[revPBE] Hf4PtCd [C2/m], (100) surface, 22.6 Å film (remark: doubtful: it includes the strain energy of another functional's geometry): specific surface energy = 2.42 J/m2
[PBEsol] YSc2N3 [Immm, orthorhombic]: formation energy per atom = -1.97 eV atom⁻¹
[PBEsol] Y2CN3Br [Cmmm, orthorhombic], S on the N site (next to 4 Y), 1 in 12 (remark: doubtful: it includes the strain energy of another functional's geometry): substitutional energy = 1.91 eV
[r2SCAN+D3(BJ)] ZnInAlO4 (11-20) [R3m, rhombohedral], 6.6 Å film: specific surface energy = 1.47 J/m2
[PBEsol] GaInO3 [Cm]: density = 6.417 g/cm3, average nearest-neighbour interatomic distance = 1.944 angstrom, length of lattice vector a = 12.52 angstrom, lattice parameter b = 3.230 angstrom, c lattice constant = 6.026 angstrom, conventional-cell β = 98.97 degrees
[PBEsol] NiCuAl2 [P4/mmm, tetragonal]: cell volume per atom = 12.3 Å³ per atom
[PBE] Y2GaSn2As [Amm2], (010) surface, 8.8 Å film: specific surface energy = 0.64 J/m2
[LDA] FePI [Pmn21], neutral Fe-on-P antisite, 24-atom cell: largest single-site spin moment (m_max) = 2.482 μ_B
[optB86b-vdW] ordered WSe1.5S0.5 [Cm, monoclinic], 2D sheet, 2 layers (remark: doubtful): EA = 4.24 eV
[PBE] trigonal Mg3Bi2 (11-20), 7.1 Å film: specific surface energy = 0.46 J/m2
[PET-OMAD-S (machine-learned potential)] Ga3Al2AsSb4 [Imm2, orthorhombic]: formation energy per atom = -0.15 eV atom⁻¹
[PBE] Nb4Se7Te [P3m1], neutral Se vacancy (site 2 of 7), 36-atom cell, from the pure elements (remark: doubtful: it includes the strain energy of another functional's geometry): ΔE_f = 2.15 eV
[LAK] ordered Zr0.25Ti0.75N [Pm-3m, cubic], neutral Zr antisite on the Ti site, 32-atom cell, from the pure elements (remark: doubtful: it includes the strain energy of another functional's geometry): ΔE_f = 0.31 eV
[rev-vdW-DF2] TiMoSe2Te2 [P3m1, trigonal], Bi on the Te site (next to 3 Ti), 1 in 8: electronic density of states near the Fermi level (within about 0.4 eV) = 0.464 states/eV per atom
[PBEsol] Al8P4Sb3As [R3m, rhombohedral]: calculated energy band gap = 0.49 eV
[HSE06@PBE] Nb2CO2Se (100) [P2_1, monoclinic], 10.9 Å film: calculated E_g^dir = 1.695 eV
[PET-OMAD-S (machine-learned potential)] ordered CdS0.6Se0.4 (100) [I-4m2, tetragonal], 6.3 Å film: specific surface energy = 0.41 J/m2
[PBEsol] Pb4S2SeTe (100) [C2/m, monoclinic], 21.1 Å film: specific surface energy = 0.48 J/m2
[PBE] CoAl [P4/mmm, tetragonal], Zn on the Al site, under -2% of biaxial strain in the (001) plane, 1 in 16: electronic density of states near the Fermi level (within about 0.4 eV) = 0.422 states/eV per atom
[r2SCAN] Sn2GeSeTe2 (11-20) [P3m1, trigonal], 8.5 Å film: ionisation energy = 4.92 eV
[CHGNet 0.3.0 (machine-learned potential)] pyrite-type MgTe2 [Pa-3, cubic]: cell volume per atom = 30.2 Å³ per atom [experiment: volume = 28.89 Å³/atom (diffraction)]
[r2SCAN+rVV10] Zr4S2Se3Te3 [P3m1], neutral Se vacancy (site 3 of 3), 48-atom cell (remark: doubtful): total magnetization of the cell = 0.188 μ_B, largest single-site spin moment (m_max) = 0.011 μ_B
[LDA] Ga6Al12P3Si2As13 [P31m], middle pair (remark: doubtful: the moment doesn't fit the electron count, so bands are partly filled on this k-mesh): total magnetization of the cell = 0.691 μ_B, largest single-site spin moment (m_max) = 0.038 μ_B
[PET-OMAD-S (machine-learned potential)] V2WTa3C6 [P-6]: c44 = 128.8 GPa, highest zone-center phonon frequency of the computed cell = 800.5 cm⁻¹, ν_VRH = 0.301, longitudinal sound velocity v_l (polycrystalline) = 6.165 km/s, S-wave velocity of the polycrystalline material = 3.286 km/s, elastic Debye temperature θ_D = 493.5 K
[PBE+D3(BJ)] zinc-blende CdS [F-43m]: cell volume per atom = 25.3 Å³ per atom [experiment: volume = 24.81 Å³/atom (diffraction)]
[PBEsol] AuCu3Sn4 [P-3m1, trigonal]: bulk modulus B = 92 GPa
[r2SCAN] Cs2KRbS6 [Cm, monoclinic]: cell volume per atom = 31.9 Å³ per atom
[LDA] NbMoS4 [C2/m], sheet, 2 layers: electronic density of states near the Fermi level (within about 0.2 eV) = 0.526 states/eV per atom
[PBE] Mg3Au [P6_3/mmc, hexagonal], Hg on the Au site, 1 in 8: electronic density of states near the Fermi level (within about 0.4 eV) = 0.295 states/eV per atom
[vdW-DF-C09] RhCo2 [P-6m2, hexagonal]: electronic density of states near the Fermi level (within about 0.4 eV) = 1.183 states/eV per atom, spin polarization near the Fermi level = -24.34 %, largest single-site spin moment (m_max) = 1.890 μ_B
[PET-MAD-S 1.6 (machine-learned potential)] InGaAl2P4 [Cm, monoclinic]: cell volume per atom = 21.7 Å³ per atom
[PBEsol] rutile VO2 [P42/mnm], (001) surface, 6.8 Å film (remark: doubtful: it includes the strain energy of another functional's geometry): specific surface energy = 1.39 J/m2